Q: What does vdW-DF-C09 give for the (110) Pt2IrNb3 surface (space group No. 123) (4.0-Å-thick slab)?
A: The density of electronic states g(E) within roughly 0.2 eV on either side of the Fermi level is 1.166 states/eV per atom.

Q: What does PBEsol give for the (010) Y3GeTe2 surface (space group No. 12) (19.0-Å-thick slab)?
A: The density of electronic states g(E) within roughly 0.2 eV on either side of the Fermi level is 0.391 states/eV per atom.

Q: What does PBEsol give for the (10-10) InCuY surface (space group No. 189) (12.9-Å-thick slab)?
A: The density of electronic states g(E) within roughly 0.2 eV on either side of the Fermi level is 0.714 states/eV per atom.

Q: What does MS1 give for the (11-20) TiZr2HfN4 surface (space group No. 156) (6.2-Å-thick slab)?
A: The density of electronic states g(E) within roughly 0.2 eV on either side of the Fermi level is 0.536 states/eV per atom.

Q: What does WC give for In4Ag2Au3 (space group No. 156) (remark: doubtful)?
A: The density of electronic states g(E) within roughly 0.2 eV on either side of the Fermi level is 0.344 states/eV per atom.

Task: estimate the r2SCAN+SOC result for the (010) SnAu2Ba2 surface (space group No. 71) (9.6-Å-thick slab) (remark: doubtful).
Answer: density of electronic states g(E) within roughly 0.2 eV on either side of the Fermi level 0.343 states/eV per atom

Q: What does MS-PBEl give for the (010) FeMnB2 surface (space group No. 38) (8.7-Å-thick slab)?
A: The density of electronic states g(E) within roughly 0.2 eV on either side of the Fermi level is 0.416 states/eV per atom, the degree of spin polarisation around EF is -11.00 % and the highest spin moment of any atom is 3.436 μ_B.

Q: What does PBEsol give for RuSmGe (space group No. 129)?
A: The density of electronic states g(E) within roughly 0.2 eV on either side of the Fermi level is 3.751 states/eV per atom, the degree of spin polarisation around EF is 91.91 % and the highest spin moment of any atom is 5.630 μ_B.

Q: What does PBEsol give for the (010) WRb2F4Cl2 surface (space group No. 12) (12.3-Å-thick slab)?
A: The density of electronic states g(E) within roughly 0.2 eV on either side of the Fermi level is 1.199 states/eV per atom.

Q: What does r²SCAN give for a slab cut parallel to the (10-10) plane of Zn2RuSi (thickness ≈ 10 Å, indices referred to the ordered cell, Rh substituted for the outermost Ru) (remark: doubtful)?
A: The density of electronic states g(E) within roughly 0.2 eV on either side of the Fermi level is 0.313 states/eV per atom.

Task: estimate the HSE06 result for a (001) slab of SrN (strontium mononitride) (space group No. 12) (13.3-Å-thick slab).
Answer: density of electronic states g(E) within roughly 0.2 eV on either side of the Fermi level 0.364 states/eV per atom

Task: estimate the r2SCAN+SOC result for the (100) Cu5Au2Pd4 surface (space group No. 12) (6.4-Å-thick slab) (remark: doubtful).
Answer: density of electronic states g(E) within roughly 0.2 eV on either side of the Fermi level 0.453 states/eV per atom

Q: What does r²SCAN give for the (001) CuHf2Si4 surface (space group No. 63) (7.3-Å-thick slab)?
A: The density of electronic states g(E) within roughly 0.2 eV on either side of the Fermi level is 0.421 states/eV per atom.

Q: What does LDA give for tolbachite (CuCl2) (space group C2/m)?
A: The density of electronic states g(E) within roughly 0.2 eV on either side of the Fermi level is 0.975 states/eV per atom, the Fermi velocity averaged over the Fermi surface is 2.143 10⁵ m/s and the highest spin moment of any atom is 0.000 μ_B.
When it is measured, the ordered moment is 0.5 μB (for Cu, at 2 K, by neutron diffraction, on a powder).

Q: What does r2SCAN+rVV10 give for TiNi4Al5 (space group P4/mmm)?
A: The density of electronic states g(E) within roughly 0.2 eV on either side of the Fermi level is 0.471 states/eV per atom.

Q: What does LDA give for LaPtAuAl2 (space group P4/nmm)?
A: The density of electronic states g(E) within roughly 0.2 eV on either side of the Fermi level is 0.650 states/eV per atom.

Q: What does HISS give for the (110) surface of Mg4In2N (space group I41/amd) (4.6 Å film)?
A: The density of electronic states g(E) within roughly 0.2 eV on either side of the Fermi level is 0.220 states/eV per atom.

Task: estimate the r²SCAN result for a slab cut parallel to the (010) plane of AgPd5Ca6 (~15 Å thick ({110} of the parent cubic lattice)) (remark: doubtful).
Answer: density of electronic states g(E) within roughly 0.2 eV on either side of the Fermi level 0.309 states/eV per atom

Task: estimate the PBEsol result for the (001) In4Pd surface (space group No. 125) (11.6-Å-thick slab).
Answer: density of electronic states g(E) within roughly 0.2 eV on either side of the Fermi level 0.388 states/eV per atom

Task: estimate the PBEsol result for a slab cut parallel to the (001) plane of CeSbTe (roughly 9 Å in thickness, outermost Te sites occupied by Se).
Answer: density of electronic states g(E) within roughly 0.2 eV on either side of the Fermi level 3.086 states/eV per atom, degree of spin polarisation around EF 88.91 % and highest spin moment of any atom 0.717 μ_B

Task: estimate the LDA result for the (100) SnV7 surface (space group No. 139) (10.6-Å-thick slab).
Answer: density of electronic states g(E) within roughly 0.2 eV on either side of the Fermi level 1.400 states/eV per atom

Q: What does LDA give for a freestanding sheet of Ni2PTe2 (space group No. 194) (3-layer stack)?
A: The density of electronic states g(E) within roughly 0.2 eV on either side of the Fermi level is 0.554 states/eV per atom.

Task: estimate the PBEsol result for the (010) MoW2Nb2Ta surface (space group No. 38) (6.8-Å-thick slab).
Answer: density of electronic states g(E) within roughly 0.2 eV on either side of the Fermi level 0.991 states/eV per atom

Q: What does r²SCAN give for CoSeBr (space group No. 59)?
A: The density of electronic states g(E) within roughly 0.2 eV on either side of the Fermi level is 0.215 states/eV per atom and the highest spin moment of any atom is 0.171 μ_B.

Q: What does PBEsol give for the (100) GaAg2CaS4 surface (space group No. 121) (16.9-Å-thick slab)?
A: The density of electronic states g(E) within roughly 0.2 eV on either side of the Fermi level is 0.321 states/eV per atom.

Q: What does PBEsol give for the (100) BiTi2 surface (space group No. 139) (8.1-Å-thick slab)?
A: The density of electronic states g(E) within roughly 0.2 eV on either side of the Fermi level is 1.545 states/eV per atom.

Task: estimate the LDA (VWN) result for MoVP2 (space group No. 164).
Answer: density of electronic states g(E) within roughly 0.2 eV on either side of the Fermi level 0.469 states/eV per atom and Fermi velocity averaged over the Fermi surface 3.730 10⁵ m/s

Task: estimate the HSE06 result for the (11-20) Ta2BP surface (space group No. 194) (8.3-Å-thick slab).
Answer: density of electronic states g(E) within roughly 0.2 eV on either side of the Fermi level 0.372 states/eV per atom

Q: What does N12 give for the (100) SnInCu surface (space group No. 129) (6.7-Å-thick slab) (remark: doubtful)?
A: The density of electronic states g(E) within roughly 0.2 eV on either side of the Fermi level is 0.579 states/eV per atom.

Q: What does HSE06 give for the (100) PdLaSb2 surface (space group No. 129) (9.0-Å-thick slab)?
A: The density of electronic states g(E) within roughly 0.2 eV on either side of the Fermi level is 0.543 states/eV per atom.

Task: estimate the r2SCAN+rVV10 result for the (110) NiY5Se4 surface (space group No. 87) (12.6-Å-thick slab).
Answer: density of electronic states g(E) within roughly 0.2 eV on either side of the Fermi level 0.731 states/eV per atom

Task: estimate the HSE06 result for the (101) La2SbO2 surface (space group No. 139) (11.5-Å-thick slab).
Answer: density of electronic states g(E) within roughly 0.2 eV on either side of the Fermi level 0.083 states/eV per atom